D022 VPt3 (I4/mmm) / DFT-PBEsol / magnetic moment 0.12 Bohr magnetons per atom [observed: saturation moment per atom = 0.025 μB (4.2 K, high-field magnetization to 150 kOe)]
YFeB (No. 129) / rMS-RPBEl / magnetic moment 0.51 Bohr magnetons per atom
ScNb3Co8 (No. 160), using the ScZr3Co8 cell parameters / DFT-r2SCAN / DOS within ~0.4 eV of EF 1.012 states/eV per atom / spin polarization around the Fermi energy -12.94 % / largest local magnetic moment (spin contribution) 1.651 μB
Ca2NiPdO6 (No. 148), R-3 ordered phase, 0% dissimilar pairs / DFT-HSE06 / ρ_calc 4.789 g cm⁻³ / average distance from each atom to its closest neighbor 1.988 Å / lattice parameter along the a axis 5.218 Å / lattice parameter c 30.11 Å